Simulation summary

Zr5C4Sb in R-3m by r2SCAN meta-GGA → shear modulus μ 78 GPa, Young's modulus 203 GPa
LiAlO2 (lithium aluminate) in I-42d, #122 by r²SCAN+rVV10 → shear modulus μ 60 GPa, Young's modulus 151 GPa
Cs2TlGeTe4 in C2 by r2SCAN meta-GGA → shear modulus μ 5 GPa, Young's modulus 13 GPa
TiO2 (titanium dioxide) in C2/c, #15 by r2SCAN meta-GGA → shear modulus μ 26 GPa, Young's modulus 67 GPa; vs lab value: TiO2 (phase not stated): shear modulus 113 GPa (polycrystal, 298 K); TiO2 (rutile, P42/mnm): Young's modulus 282 GPa (polycrystal, 298 K)
CuSi2O5 in C2/m, #12 by r²SCAN+U+rVV10 → shear modulus μ 20 GPa, Young's modulus 48 GPa
NaZnFeO3 in Cc, #9 by r2SCAN meta-GGA → shear modulus μ 32 GPa, Young's modulus 88 GPa
Ta2Fe3Co in R-3m by r2SCAN meta-GGA → shear modulus μ 83 GPa, Young's modulus 220 GPa
Ti3Ta3Mn6Ge5Si in Amm2 by r2SCAN meta-GGA → shear modulus μ 90 GPa, Young's modulus 223 GPa
LiMnSb in P4/nmm by r²SCAN+rVV10 → shear modulus μ 24 GPa, Young's modulus 58 GPa
Sc4TiN4 in I4/m, #87 by r2SCAN meta-GGA → shear modulus μ 124 GPa, Young's modulus 301 GPa
Co2PdS4 in Imma, #74 by r2SCAN meta-GGA → shear modulus μ 47 GPa, Young's modulus 122 GPa
Sc7Pd3H8 in P4/mmm, #123 by r2SCAN meta-GGA → shear modulus μ 53 GPa, Young's modulus 137 GPa
La5Cr5O14 in Pmc21 by r²SCAN+U → shear modulus μ 92 GPa, Young's modulus 235 GPa
Li(CF4)3(PF6) in P-1 by r²SCAN+rVV10 → shear modulus μ 3 GPa, Young's modulus 9 GPa
Mg5As2Te2 in P-3m1, #164 by r²SCAN+rVV10 → shear modulus μ 10 GPa, Young's modulus 26 GPa
Ti3SiC2 in P63/mmc by r2SCAN meta-GGA → shear modulus μ 148 GPa, Young's modulus 354 GPa; vs lab value: shear modulus 142 GPa (polycrystal), Young's modulus 320 GPa (approximate value)
BiMn3O6 in P-1 by r2SCAN meta-GGA → shear modulus μ 56 GPa, Young's modulus 150 GPa
TiCrGe in P-62m, #189 by DFT (PBEsol) → shear modulus μ 81 GPa, Young's modulus 208 GPa
Ca2Co3RuGa3Ge in Pmm2 by r2SCAN meta-GGA → shear modulus μ 34 GPa, Young's modulus 91 GPa
Ti3Zn2N in P4_132, #213 by r2SCAN meta-GGA → shear modulus μ 106 GPa, Young's modulus 260 GPa
Co2TeBr2 in I-4m2, #119 by r²SCAN+rVV10 → shear modulus μ 12 GPa, Young's modulus 31 GPa
SnMoO4 in C2, #5 by r2SCAN meta-GGA → shear modulus μ 10 GPa, Young's modulus 22 GPa
MgNb4FeGa18 in Cmmm by r2SCAN meta-GGA → shear modulus μ 55 GPa, Young's modulus 142 GPa
Mn2Co2Si in R-3m, #166 by r2SCAN meta-GGA → shear modulus μ 85 GPa, Young's modulus 216 GPa